Relaxed structures from a DFT study of interstitial Au in CdSe (P63mc)

They can include metastable forms and reference structures, such as a clean host or a free molecule. Learned potentials proposed many of the starting structures, and made any amorphous part.

A periodic cell (AuCd24Se24, charge +3), relaxed in r2SCAN+rVV10 with forces of up to 0.13 eV/Å left:
49
Lattice="8.6326 0 -7.0431 -4.3163 7.476 -7.0431 4.3163 7.476 7.0431" pbc="T T T"
Au 4.347 7.485 -11.362
Se 4.329 4.97 -7.917
Se 2.15 8.73 -7.92
Se 6.49 8.736 -7.94
Cd 2.175 6.233 -7.087
Cd 6.49 6.245 -7.092
Cd 4.327 9.97 -7.092
Se 4.236 2.531 -4.454
Se -2.098 6.192 -4.455
Se 6.455 6.215 -4.46
Se 2.147 6.252 -4.454
Se 8.641 9.878 -4.461
Se 0.078 10.024 -4.46
Se 4.335 9.968 -4.457
Se 8.614 2.554 -4.447
Se 6.413 13.663 -4.45
Cd 6.453 8.692 -3.557
Cd 6.257 1.286 -3.462
Cd 0.144 4.884 -3.463
Cd 4.295 5.011 -3.543
Cd 8.618 5.137 -3.456
Cd 2.183 8.718 -3.545
Cd -1.98 8.826 -3.491
Cd 8.603 12.242 -3.456
Cd 4.174 12.38 -3.456
Se 2.159 1.253 -0.903
Se 0.021 5 -0.876
Se 4.322 4.991 -0.919
Se 8.631 4.994 -0.868
Se 2.166 8.724 -0.922
Se 6.474 8.715 -0.928
Se 10.798 8.73 -0.896
Se 0.011 12.468 -0.899
Se 4.329 12.451 -0.868
Cd 0.008 2.505 -0.06
Cd 10.806 6.239 -0.058
Cd 2.172 13.713 -0.068
Cd 4.305 2.511 -0.048
Cd 6.462 6.244 -0.031
Cd 2.191 6.253 -0.032
Cd 4.327 9.944 -0.04
Cd 8.628 9.942 -0.038
Cd 0.027 9.978 -0.048
Se 2.169 6.206 2.603
Se 6.481 6.254 2.604
Se 4.287 9.948 2.595
Cd 4.326 5.018 3.52
Cd 2.169 8.678 3.523
Cd 6.429 8.723 3.517

A periodic cell (AuCd24Se24, charge +2, atomic moments summing to 0.7 μB), relaxed in r2SCAN+rVV10 with forces of up to 0.12 eV/Å left:
49
Lattice="8.6326 0 -7.0431 -4.3163 7.476 -7.0431 4.3163 7.476 7.0431" pbc="T T T"
Au 4.355 7.49 -11.362
Se 4.321 4.97 -7.919
Se 2.148 8.728 -7.922
Se 6.489 8.733 -7.938
Cd 2.164 6.231 -7.088
Cd 6.48 6.238 -7.098
Cd 4.323 9.967 -7.095
Se 6.45 6.22 -4.458
Se 8.637 9.884 -4.457
Se 0.081 10.021 -4.459
Se 4.338 9.967 -4.455
Se 6.416 13.662 -4.453
Se 4.242 2.531 -4.45
Se 8.619 2.572 -4.442
Se -2.081 6.184 -4.448
Se 2.152 6.251 -4.45
Cd 6.281 1.297 -3.475
Cd 0.147 4.89 -3.464
Cd 4.298 5.012 -3.539
Cd 8.617 5.142 -3.465
Cd 2.191 8.721 -3.543
Cd 6.458 8.696 -3.548
Cd -1.98 8.825 -3.496
Cd 8.611 12.26 -3.469
Cd 4.189 12.381 -3.461
Se 2.157 1.248 -0.903
Se 0.013 4.991 -0.871
Se 4.315 4.992 -0.912
Se 8.624 4.99 -0.871
Se 2.165 8.722 -0.916
Se 6.473 8.715 -0.917
Se 10.795 8.725 -0.897
Se 4.323 12.449 -0.867
Se 0.008 12.464 -0.903
Cd 0.004 2.492 -0.051
Cd 4.301 2.508 -0.051
Cd 10.798 6.232 -0.066
Cd 0.022 9.976 -0.05
Cd 2.162 13.713 -0.059
Cd 2.175 6.246 -0.032
Cd 6.458 6.238 -0.032
Cd 4.321 9.946 -0.036
Cd 8.626 9.944 -0.041
Se 2.17 6.213 2.607
Se 6.486 6.25 2.608
Se 4.292 9.948 2.603
Cd 4.331 5.017 3.511
Cd 2.167 8.69 3.517
Cd 6.441 8.722 3.509

A periodic cell (AuCd24Se24, charge +2, atomic moments summing to 0.7 μB), relaxed in r2SCAN+rVV10 with forces of up to 0.14 eV/Å left:
49
Lattice="8.6326 0 -7.0431 -4.3163 7.476 -7.0431 4.3163 7.476 7.0431" pbc="T T T"
Se 2.067 8.706 -8.139
Se 6.545 8.699 -7.96
Se 4.348 4.951 -7.944
Cd 4.5 10.118 -7.263
Cd 2.124 6.061 -7.172
Cd -2.167 6.232 -7.04
Cd 6.462 6.228 -7.034
Cd 0.003 9.961 -7.028
Cd 8.63 9.975 -6.976
Au 2.927 8.398 -5.824
Se 4.307 2.509 -4.41
Se 8.691 2.518 -4.425
Se -2.158 6.236 -4.413
Se 2.204 6.25 -4.384
Se 6.48 6.221 -4.409
Se 0.037 9.968 -4.38
Se 8.65 9.951 -4.355
Se 6.469 13.627 -4.435
Se 4.373 9.909 -4.348
Cd 6.505 1.219 -3.882
Cd 8.643 5.008 -3.557
Cd -2.129 8.715 -3.553
Cd 4.255 12.485 -3.572
Cd 2.186 1.241 -3.486
Cd -0.031 5.016 -3.503
Cd 4.361 4.979 -3.489
Cd 6.543 8.654 -3.472
Cd -0.017 12.447 -3.48
Cd 8.653 12.447 -3.536
Cd 2.072 8.778 -3.192
Se 2.173 1.235 -0.86
Se 0.003 5.014 -0.879
Se 4.315 4.962 -0.864
Se 8.615 5.087 -0.915
Se 6.494 8.702 -0.852
Se 10.83 8.729 -0.869
Se 0.016 12.433 -0.857
Se 4.26 12.413 -0.929
Se 2.189 8.702 -0.663
Cd 0.035 2.523 -0.03
Cd 6.428 6.232 0.04
Cd 10.827 6.236 -0.038
Cd 8.655 9.943 -0.014
Cd 2.171 6.159 0.062
Cd 4.391 9.973 0.06
Se 2.18 6.247 2.682
Se 6.43 6.242 2.661
Se 4.371 10.009 2.684
Cd 2.207 8.744 3.531

A periodic cell (AuCd24Se24, charge +1), relaxed in r2SCAN+rVV10 with forces of up to 0.13 eV/Å left:
49
Lattice="8.6326 0 -7.0431 -4.3163 7.476 -7.0431 4.3163 7.476 7.0431" pbc="T T T"
Cd 4.352 5.005 -10.493
Cd 2.237 8.74 -10.541
Se 2.125 8.803 -7.91
Se 6.491 8.818 -7.892
Se 4.306 5.106 -7.775
Cd 1.974 6.32 -7.159
Cd 6.636 6.331 -7.177
Cd 8.635 2.462 -7.003
Cd -2.185 6.21 -6.95
Cd 4.299 9.96 -6.988
Cd 8.656 10.02 -6.968
Cd 6.481 13.688 -6.95
Cd -0.022 9.946 -6.831
Cd 4.362 5.242 -4.699
Se 4.335 2.281 -4.55
Se 2.049 6.344 -4.507
Se 6.686 6.322 -4.522
Se 8.681 2.497 -4.375
Se 4.332 9.98 -4.362
Se -2.123 6.226 -4.314
Se 8.682 10.001 -4.317
Se 6.503 13.7 -4.309
Se 0.039 9.968 -4.244
Cd 0.048 4.927 -3.55
Cd -2.131 8.721 -3.476
Cd 6.492 8.76 -3.534
Cd 0.019 12.483 -3.476
Cd 4.322 12.469 -3.499
Cd 2.149 1.217 -3.41
Cd 8.681 4.953 -3.448
Cd 2.219 8.749 -3.423
Au 4.283 3.656 -2.531
Se 0.033 4.915 -0.921
Se 6.454 8.699 -0.893
Se 4.237 12.404 -0.865
Se 2.177 1.223 -0.778
Se 8.664 4.971 -0.825
Se 2.143 8.719 -0.801
Se 10.803 8.697 -0.831
Se -0.009 12.487 -0.831
Se 4.295 5.046 -0.558
Cd 8.616 10.004 -0.283
Cd 4.323 9.932 0.041
Cd 6.568 6.236 0.057
Cd 2.031 6.253 0.082
Se 2.168 6.233 2.708
Se 6.489 6.235 2.693
Se 4.354 9.924 2.673
Cd 2.192 8.713 3.568

A periodic cell (AuCd24Se24, charge +1), relaxed in r2SCAN+rVV10 with forces of up to 0.16 eV/Å left:
49
Lattice="8.6326 0 -7.0431 -4.3163 7.476 -7.0431 4.3163 7.476 7.0431" pbc="T T T"
Cd 4.291 5.218 -10.658
Cd 2.144 8.692 -10.54
Cd 6.485 8.787 -10.492
Se 4.256 5.148 -7.996
Se 2.109 8.677 -7.895
Se 6.452 8.755 -7.835
Cd 6.462 6.235 -7.056
Cd 2.063 6.212 -6.97
Cd 4.234 9.934 -7.028
Cd -0.001 9.962 -7.007
Cd 8.615 9.973 -6.97
Cd 8.589 2.528 -6.912
Se 6.453 6.253 -4.41
Se -0.004 10.001 -4.356
Se 4.242 10.004 -4.376
Se 6.372 13.738 -4.44
Se 8.598 2.501 -4.292
Se -2.103 6.303 -4.345
Se 2.102 6.284 -4.346
Se 8.726 10.072 -4.272
Se 4.28 2.58 -4.058
Cd 6.48 8.793 -3.846
Cd -0.01 4.968 -3.473
Cd 8.564 4.998 -3.465
Cd 4.27 12.482 -3.486
Cd 4.269 5.159 -3.443
Cd 2.107 8.752 -3.428
Cd -0.022 12.451 -3.441
Cd 2.082 1.228 -3.234
Cd 8.835 10.07 -1.187
Se 6.302 8.603 -1.065
Se 10.938 8.626 -0.979
Se 4.262 12.448 -0.852
Se -0.043 4.959 -0.843
Se 4.286 4.981 -0.813
Se 8.534 4.956 -0.837
Se 2.104 8.693 -0.787
Se -0.051 12.448 -0.8
Se 2.107 1.235 -0.651
Cd 2.115 6.183 0.027
Cd 10.691 6.176 -0.027
Cd 4.264 9.975 0.002
Cd 6.425 6.18 0.117
Cd 2.114 13.659 0.068
Au 7.433 9.335 0.992
Se 4.38 9.985 2.647
Se 2.116 6.144 2.667
Se 6.422 6.281 2.749
Cd 2.29 8.628 3.386

A periodic cell (AuCd24Se24, charge +2, atomic moments summing to 0.7 μB), relaxed in r2SCAN+rVV10:
49
Lattice="8.6326 0 -7.0431 -4.3163 7.476 -7.0431 4.3163 7.476 7.0431" pbc="T T T"
Cd 4.358 5.06 -10.555
Cd 2.187 8.69 -10.55
Se 4.337 5.023 -7.915
Se 2.146 8.741 -7.924
Se 6.477 8.77 -7.947
Cd 2.148 6.241 -7.127
Cd 6.504 6.28 -7.121
Cd 4.306 9.969 -7.081
Cd -0.017 9.944 -7.031
Se 4.316 2.356 -4.469
Se 2.032 6.283 -4.451
Se 6.741 6.37 -4.477
Se 8.62 2.485 -4.42
Se -2.111 6.269 -4.428
Se -0.03 10.017 -4.407
Se 4.309 10.003 -4.423
Se 8.739 10.065 -4.431
Se 6.494 13.692 -4.411
Au 4.412 7.177 -4.311
Cd -2.161 8.744 -3.534
Cd 6.613 8.934 -3.482
Cd 4.301 12.552 -3.519
Cd 4.053 4.638 -3.388
Cd -0.126 4.893 -3.43
Cd 8.758 4.886 -3.415
Cd 2.062 8.828 -3.437
Se 2.156 1.245 -0.893
Se 10.791 8.727 -0.896
Se 6.476 8.759 -0.884
Se 0.007 12.483 -0.892
Se 4.309 12.461 -0.899
Se 0.019 4.973 -0.846
Se 4.303 4.973 -0.84
Se 8.642 5.001 -0.823
Se 2.156 8.732 -0.84
Cd 6.474 6.262 -0.062
Cd 8.654 9.997 -0.065
Cd -0.004 2.469 -0.014
Cd 2.155 6.243 0.015
Cd 10.819 6.253 -0.006
Cd -0.006 10.004 -0.024
Cd 4.319 9.986 -0.013
Cd 2.163 13.712 -0.029
Se 6.445 6.196 2.579
Se 2.141 6.256 2.643
Se 4.362 9.967 2.621
Cd 4.29 5.022 3.524
Cd 6.456 8.642 3.523
Cd 2.202 8.732 3.518

A periodic cell (AuCd24Se24, charge +2, atomic moments summing to 0.7 μB), relaxed in r2SCAN+rVV10 with forces of up to 0.13 eV/Å left:
49
Lattice="8.6326 0 -7.0431 -4.3163 7.476 -7.0431 4.3163 7.476 7.0431" pbc="T T T"
Cd 4.306 5.006 -10.577
Cd 2.167 8.622 -10.563
Cd 6.442 8.72 -10.545
Se 4.301 5.027 -7.943
Se 2.125 8.671 -7.934
Se 6.443 8.727 -7.906
Cd 4.533 2.537 -7.261
Cd 4.265 9.952 -7.069
Cd 8.605 9.974 -7.064
Cd 8.603 2.517 -6.98
Cd 2.121 6.19 -7.02
Cd 6.46 6.246 -7.032
Cd 0.05 9.972 -6.998
Cd 6.443 13.637 -7.042
Se 8.581 2.484 -4.358
Se -2.163 6.228 -4.364
Se 2.13 6.221 -4.396
Se 6.46 6.219 -4.389
Se -0.024 9.947 -4.372
Se 4.258 9.966 -4.425
Se 8.707 9.995 -4.423
Se 6.437 13.65 -4.416
Se 4.294 2.525 -4.334
Cd 6.488 8.768 -3.808
Cd -0.013 5.009 -3.485
Cd 4.281 5.042 -3.485
Cd 8.609 4.975 -3.49
Cd 2.129 8.701 -3.528
Cd -0.003 12.423 -3.502
Cd 4.278 12.438 -3.524
Cd 2.158 1.093 -3.204
Se 6.422 8.635 -1.064
Se -0.044 4.967 -0.86
Se 4.29 4.96 -0.86
Se 8.588 4.969 -0.866
Se 2.083 8.643 -0.889
Se 10.88 8.638 -0.935
Se -0.014 12.453 -0.875
Se 4.273 12.466 -0.893
Se 2.151 1.236 -0.672
Cd 4.141 9.982 -0.111
Cd 2.126 6.161 0.019
Cd 6.438 6.192 0.009
Cd 2.127 13.653 0.061
Au 6.566 9.601 1.241
Se 2.148 6.159 2.643
Se 6.446 6.225 2.657
Se 4.351 9.985 2.667
Cd 2.158 8.626 3.465

A periodic cell (AuCd24Se24, charge +1), relaxed in r2SCAN+rVV10:
49
Lattice="8.6326 0 -7.0431 -4.3163 7.476 -7.0431 4.3163 7.476 7.0431" pbc="T T T"
Cd 4.333 5.039 -10.637
Se 4.215 4.915 -7.995
Se 6.252 8.566 -8.013
Se 2.093 8.706 -7.939
Cd 2.127 6.22 -7.08
Cd 8.612 2.467 -7.048
Cd 6.331 6.095 -7.045
Cd -2.05 6.427 -7.021
Cd 4.215 9.946 -7.033
Cd 8.241 9.327 -6.66
Se 4.335 2.519 -4.427
Se 8.634 2.494 -4.413
Se 2.153 6.224 -4.441
Se 6.462 6.245 -4.418
Se -2.129 6.254 -4.41
Se 0.024 10.026 -4.415
Se 4.334 9.979 -4.408
Se 6.453 13.718 -4.36
Se 8.607 9.929 -4.216
Cd 4.308 4.995 -3.554
Cd 2.169 8.713 -3.623
Cd -2.122 8.764 -3.611
Cd 2.192 1.275 -3.55
Cd 6.472 1.277 -3.533
Cd 0.017 4.996 -3.536
Cd 8.594 4.97 -3.539
Cd 4.305 12.454 -3.514
Cd 6.399 8.682 -3.421
Se 0 12.928 -0.996
Se 2.195 1.387 -0.914
Se 8.564 4.934 -0.903
Se -0.1 4.96 -0.899
Se 4.269 5.063 -0.912
Se 2.253 8.618 -0.94
Au 1.303 10.891 -0.948
Se 4.282 12.447 -0.88
Se 6.463 8.708 -0.818
Se 10.788 8.669 -0.845
Cd 4.338 2.587 -0.016
Cd 6.446 6.218 0.001
Cd 8.643 9.938 -0.02
Cd 2.053 6.058 0.058
Cd 10.61 6.202 0.086
Cd 4.347 9.974 0.065
Se 2.105 6.245 2.648
Se 6.516 6.265 2.622
Se 4.312 9.974 2.679
Cd 4.328 5.064 3.417
Cd 2.203 8.703 3.574

A periodic cell (AuCd24Se24, charge +1), relaxed in r2SCAN+rVV10:
49
Lattice="8.6326 0 -7.0431 -4.3163 7.476 -7.0431 4.3163 7.476 7.0431" pbc="T T T"
Cd 4.398 5.068 -10.564
Cd 2.165 8.724 -10.544
Se 6.225 8.572 -7.98
Se 4.361 4.98 -7.928
Se 2.096 8.658 -7.906
Cd 7.926 10.336 -7.393
Cd 4.336 2.525 -7.004
Cd 6.536 6.122 -6.97
Cd -2.053 6.179 -6.996
Cd 2.197 6.178 -7.034
Cd -0.019 9.903 -6.991
Cd 4.173 9.959 -7.02
Se 4.337 2.494 -4.373
Se 8.626 2.505 -4.377
Se -2.056 6.207 -4.38
Se 2.22 6.221 -4.395
Se 6.508 6.174 -4.356
Se 4.345 9.963 -4.394
Se 6.509 13.7 -4.356
Se -0.034 9.998 -4.343
Se 8.617 9.971 -4.255
Cd 2.136 8.745 -3.667
Cd -2.192 8.704 -3.579
Cd 2.224 1.231 -3.462
Cd 0.098 4.969 -3.493
Cd 4.342 4.962 -3.46
Cd 8.682 4.977 -3.472
Cd 6.433 8.636 -3.495
Cd 4.358 12.439 -3.493
Se 2.565 8.473 -1.032
Se 0.054 4.955 -0.858
Se 6.576 8.692 -0.867
Se 4.368 12.396 -0.858
Se -0.014 12.685 -0.929
Se 2.163 1.187 -0.832
Se 4.4 4.894 -0.829
Se 8.664 4.961 -0.841
Se 10.816 8.766 -0.788
Cd 0.054 2.483 0.038
Cd 6.509 6.219 0.023
Cd 2.233 6.075 0.056
Cd 10.728 6.303 0.066
Cd 4.47 9.95 0.076
Au 1.299 9.147 0.902
Se 6.549 6.234 2.662
Se 2.174 6.252 2.684
Se 4.385 9.95 2.71
Cd 4.369 5.043 3.463
Cd 2.254 8.715 3.671

A periodic cell (AuCd24Se24, charge +1), relaxed in r2SCAN+rVV10 with forces of up to 0.14 eV/Å left:
49
Lattice="8.6326 0 -7.0431 -4.3163 7.476 -7.0431 4.3163 7.476 7.0431" pbc="T T T"
Au 4.353 7.487 -11.375
Se 4.317 4.968 -7.927
Se 2.144 8.724 -7.93
Se 6.486 8.731 -7.938
Cd 2.16 6.228 -7.092
Cd 6.473 6.235 -7.101
Cd 4.314 9.963 -7.098
Se 6.456 6.222 -4.456
Se 8.635 9.887 -4.453
Se 0.077 10.017 -4.458
Se 4.335 9.962 -4.454
Se 4.243 2.527 -4.446
Se 8.62 2.595 -4.433
Se -2.06 6.173 -4.441
Se 2.168 6.247 -4.45
Se 6.397 13.653 -4.445
Cd 6.313 1.314 -3.496
Cd 0.153 4.904 -3.466
Cd 4.31 5.008 -3.541
Cd 8.63 5.145 -3.468
Cd 2.19 8.722 -3.547
Cd 6.458 8.7 -3.549
Cd -1.991 8.82 -3.502
Cd 8.636 12.282 -3.491
Cd 4.194 12.383 -3.468
Se 2.15 1.242 -0.896
Se 0.008 4.986 -0.869
Se 4.312 4.989 -0.91
Se 8.62 4.988 -0.87
Se 2.161 8.72 -0.915
Se 6.47 8.714 -0.915
Se 10.793 8.72 -0.894
Se 4.317 12.446 -0.868
Se 0.002 12.463 -0.905
Cd 4.297 2.501 -0.052
Cd 10.793 6.228 -0.054
Cd -0.002 2.488 -0.035
Cd 2.168 6.241 -0.033
Cd 6.456 6.235 -0.03
Cd 4.317 9.945 -0.034
Cd 8.626 9.944 -0.041
Cd 0.016 9.976 -0.048
Cd 2.155 13.704 -0.044
Se 2.174 6.23 2.609
Se 6.481 6.25 2.611
Se 4.299 9.954 2.608
Cd 4.331 5.015 3.504
Cd 2.17 8.704 3.517
Cd 6.446 8.722 3.514

A periodic cell (AuCd48Se48, charge +1), relaxed in r2SCAN+rVV10:
97
Lattice="0 0 14.0861 12.9489 7.476 0 0 14.9521 0" pbc="T T T"
Cd 2.039 6.272 0.02
Cd 6.566 6.261 0.006
Cd 4.309 17.357 0.254
Se 10.793 6.255 2.595
Se 4.307 9.987 2.592
Se 8.644 9.992 2.591
Se 12.937 9.97 2.598
Se 2.151 13.698 2.618
Se 6.459 13.703 2.617
Se 10.768 13.728 2.596
Se 8.624 17.442 2.604
Se 12.914 17.471 2.589
Se 2.125 6.259 2.674
Se 6.483 6.254 2.664
Se 4.307 17.432 2.868
Cd 2.131 8.784 3.449
Cd 6.478 8.775 3.448
Cd 8.661 19.933 3.449
Cd 2.076 1.205 3.531
Cd 4.304 5.046 3.506
Cd 10.78 8.736 3.489
Cd 4.307 12.464 3.503
Cd 8.624 12.472 3.485
Cd 12.899 12.456 3.458
Cd 6.535 16.157 3.542
Cd 10.783 16.209 3.488
Cd 12.932 19.948 3.489
Se 10.771 8.74 6.133
Se 2.138 8.839 6.087
Se 6.475 8.835 6.086
Se 12.873 12.424 6.098
Se 0.006 12.51 6.132
Se 4.31 12.486 6.145
Se 8.61 12.511 6.129
Se 10.794 16.212 6.132
Se 8.699 19.899 6.089
Se 2.116 1.251 6.178
Se 6.495 16.205 6.185
Se 4.311 5.154 6.258
Cd 4.303 2.565 6.696
Cd 1.957 6.367 6.868
Cd 6.668 6.363 6.866
Cd 10.798 6.257 7.017
Cd 4.307 9.999 7.026
Cd 8.643 10.029 7.006
Cd 10.767 13.729 7.017
Cd 12.917 17.504 7.01
Cd 12.914 9.967 7.054
Cd 2.166 13.707 7.056
Cd 6.452 13.707 7.059
Cd 8.653 17.444 7.051
Cd 4.319 5.269 9.287
Se 1.993 6.341 9.534
Se 6.644 6.342 9.533
Se 4.316 17.302 9.502
Se 8.644 9.997 9.647
Se 12.935 17.47 9.649
Se 0.005 2.47 9.688
Se 10.772 6.233 9.655
Se 4.314 9.979 9.66
Se 2.158 13.704 9.692
Se 6.475 13.701 9.695
Se 10.81 13.707 9.656
Se 8.626 17.421 9.686
Cd 10.768 8.717 10.53
Cd 2.149 8.784 10.545
Cd 6.482 8.786 10.539
Cd 8.656 12.475 10.531
Cd 10.809 16.191 10.532
Cd 12.929 19.952 10.526
Cd 12.935 12.419 10.554
Cd 4.316 12.464 10.56
Cd 2.133 16.176 10.598
Cd 6.499 16.173 10.599
Cd 8.65 19.894 10.556
Au 4.294 3.728 11.527
Se 2.139 8.724 13.177
Se 6.471 8.718 13.173
Se 10.777 8.723 13.167
Se 12.922 12.439 13.184
Se 4.305 12.451 13.193
Se 8.62 12.463 13.169
Se 2.188 16.191 13.244
Se 6.429 16.19 13.243
Se 10.785 16.19 13.169
Se 8.643 19.911 13.186
Se 12.938 19.943 13.165
Se 4.297 4.987 13.574
Cd 10.794 6.24 14.042
Cd 12.943 9.938 14.044
Cd 4.308 9.96 14.043
Cd 8.63 9.979 14.038
Cd 10.766 13.706 14.044
Cd 12.926 17.461 14.036
Cd 2.141 13.681 14.063
Cd 6.468 13.681 14.063
Cd 8.624 17.409 14.05

A periodic cell (AuCd24Se24, charge +1), relaxed in r2SCAN+rVV10 with forces of up to 0.15 eV/Å left:
49
Lattice="8.6326 0 -7.0431 -4.3163 7.476 -7.0431 4.3163 7.476 7.0431" pbc="T T T"
Cd 4.371 5.04 -10.624
Cd 2.271 8.628 -10.547
Se 4.35 5.263 -7.978
Se 2.199 8.661 -7.919
Se 6.512 8.804 -7.904
Cd 5.121 2.962 -7.322
Cd 2.056 6.195 -6.98
Cd 6.567 6.36 -7.015
Cd 0.078 9.903 -7.01
Cd 4.31 9.938 -7.016
Cd 6.402 13.654 -7.001
Se 4.44 2.501 -4.352
Se 8.681 2.481 -4.366
Se 2.133 6.234 -4.367
Se 6.506 6.224 -4.39
Se -2.1 6.263 -4.394
Se 4.347 9.94 -4.384
Se 0.057 9.962 -4.384
Se 8.753 10.001 -4.359
Se 6.463 13.651 -4.388
Cd 6.585 8.757 -3.666
Cd -0.003 4.972 -3.475
Cd 8.654 4.979 -3.503
Cd 4.304 5.058 -3.537
Cd -2.093 8.742 -3.495
Cd 2.194 8.72 -3.478
Cd 0.005 12.432 -3.477
Cd 4.303 12.421 -3.51
Cd 2.158 1.203 -3.447
Se 6.103 8.446 -1.049
Se 11.056 8.616 -0.952
Se 2.257 1.191 -0.855
Se 4.242 4.866 -0.912
Se 8.599 4.944 -0.868
Se 2.082 8.663 -0.85
Se 4.285 12.416 -0.875
Se -0.03 4.936 -0.847
Se -0.029 12.484 -0.846
Cd 6.388 6.027 0.037
Cd 2.142 6.17 -0.002
Cd 0.023 10.013 0.037
Cd 4.205 9.95 0.005
Cd 2.143 13.664 0.022
Cd 0.17 2.467 0.056
Au 7.391 9.119 0.855
Se 2.179 6.181 2.638
Se 4.389 9.982 2.637
Se 6.47 6.197 2.672
Cd 2.272 8.67 3.437

A periodic cell (AuCd48Se48, charge +1), relaxed in r2SCAN+rVV10:
97
Lattice="0 0 14.0861 12.9489 7.476 0 0 14.9521 0" pbc="T T T"
Cd 6.475 6.194 0.043
Cd 4.293 9.99 0.027
Au 7.515 9.357 0.963
Se 0.013 2.502 2.614
Se 4.327 2.516 2.605
Se 2.166 6.245 2.626
Se 0.016 9.987 2.606
Se 2.17 13.722 2.605
Se 6.453 13.74 2.621
Se 10.796 13.73 2.613
Se 8.644 17.459 2.61
Se 10.794 21.168 2.617
Se 6.462 6.275 2.687
Se 4.343 9.951 2.677
Se 8.63 9.995 3.002
Cd 2.182 1.259 3.475
Cd 0.007 5.002 3.479
Cd 4.309 4.988 3.504
Cd 8.62 4.988 3.489
Cd 2.151 8.734 3.496
Cd 10.87 8.668 3.519
Cd 0.026 12.469 3.483
Cd 4.308 12.46 3.485
Cd 8.613 12.594 3.541
Cd 6.479 16.243 3.487
Cd 10.81 16.228 3.479
Cd 6.411 8.697 3.767
Se 0.026 5.008 6.114
Se 4.321 4.998 6.143
Se 8.642 4.997 6.126
Se 2.169 8.731 6.137
Se 0.034 12.471 6.121
Se 4.327 12.473 6.123
Se 2.198 16.204 6.114
Se 6.495 16.237 6.124
Se 10.807 16.242 6.117
Se 10.824 8.731 6.175
Se 8.651 12.499 6.192
Se 6.476 8.732 6.379
Cd 0.059 2.517 6.965
Cd 4.334 2.508 7.012
Cd 2.173 6.248 7.016
Cd 6.485 6.173 7.045
Cd 0.02 9.985 7.003
Cd 8.692 10.007 7.037
Cd 2.179 13.724 7.005
Cd 6.462 13.75 6.976
Cd 10.839 13.758 6.974
Cd 8.653 17.464 7.014
Cd 10.815 21.165 6.974
Cd 4.264 10.018 7.053
Se 0.112 2.554 9.604
Se 0.056 9.992 9.645
Se 2.174 13.741 9.649
Se 6.418 13.772 9.614
Se 10.892 13.79 9.611
Se 10.808 21.108 9.612
Se 4.357 2.542 9.653
Se 6.502 6.217 9.692
Se 2.193 6.258 9.658
Se 4.302 10.017 9.697
Se 8.659 17.457 9.656
Se 8.783 10.06 9.778
Cd 6.531 8.773 10.201
Cd 11.013 8.628 10.388
Cd 8.657 12.707 10.391
Cd 0.04 5.016 10.542
Cd 0.044 12.466 10.534
Cd 2.225 16.224 10.53
Cd 6.493 16.245 10.542
Cd 10.839 16.264 10.531
Cd 4.32 5.013 10.573
Cd 2.168 8.722 10.572
Cd 4.31 12.506 10.565
Cd 8.652 19.928 10.57
Cd 8.886 10.104 12.823
Se 6.348 8.643 13.014
Se 10.982 8.635 13.056
Se 8.652 12.658 13.058
Se 0.024 5 13.179
Se 4.324 4.986 13.21
Se 8.623 4.986 13.208
Se 2.166 8.729 13.208
Se 0.013 12.474 13.172
Se 4.316 12.456 13.203
Se 2.199 16.203 13.168
Se 6.496 16.2 13.179
Se 10.816 16.231 13.169
Cd 0.071 2.523 14.064
Cd 2.178 6.241 14.077
Cd 0.015 9.992 14.054
Cd 2.157 13.723 14.055
Cd 6.443 13.718 14.076
Cd 10.848 13.751 14.061
Cd 4.345 17.442 14.053
Cd 8.65 17.435 14.06
Cd 10.786 21.143 14.072

A periodic cell (AuCd24Se24, charge +1), relaxed in HSE06:
49
Lattice="8.6326 0 -7.0431 -4.3163 7.476 -7.0431 4.3163 7.476 7.0431" pbc="T T T"
Cd 2.237 8.725 -10.552
Cd 4.354 5.011 -10.503
Cd 6.497 8.724 -10.517
Se 2.121 8.803 -7.917
Se 6.488 8.815 -7.889
Se 4.307 5.1 -7.784
Cd 1.976 6.319 -7.164
Cd 6.638 6.328 -7.181
Cd 8.636 2.462 -7.003
Cd -2.187 6.209 -6.955
Cd 4.296 9.954 -6.991
Cd 8.652 10.023 -6.969
Cd 6.476 13.691 -6.954
Cd -0.02 9.926 -6.805
Cd 4.365 5.258 -4.724
Se 4.328 2.314 -4.546
Se 2.055 6.343 -4.508
Se 6.682 6.321 -4.52
Se 8.675 2.498 -4.372
Se 4.332 9.979 -4.364
Se -2.122 6.231 -4.316
Se 8.682 10.006 -4.315
Se 6.501 13.695 -4.313
Se 0.039 9.971 -4.223
Cd 0.048 4.929 -3.551
Cd 6.493 8.761 -3.535
Cd 0.017 12.49 -3.472
Cd 4.318 12.467 -3.495
Cd 2.147 1.207 -3.418
Cd 8.684 4.951 -3.448
Cd 2.222 8.748 -3.419
Au 4.29 3.676 -2.525
Se 0.037 4.916 -0.921
Se 6.454 8.7 -0.895
Se 4.237 12.402 -0.859
Se 2.179 1.223 -0.783
Se 8.658 4.968 -0.825
Se 2.14 8.718 -0.797
Se 10.802 8.7 -0.833
Se -0.013 12.488 -0.826
Se 4.303 5.02 -0.536
Cd 8.618 9.997 -0.284
Cd 4.322 9.927 0.043
Cd 6.57 6.244 0.056
Cd 2.043 6.25 0.08
Se 2.167 6.234 2.708
Se 6.49 6.232 2.689
Se 4.357 9.928 2.675
Cd 2.194 8.712 3.565
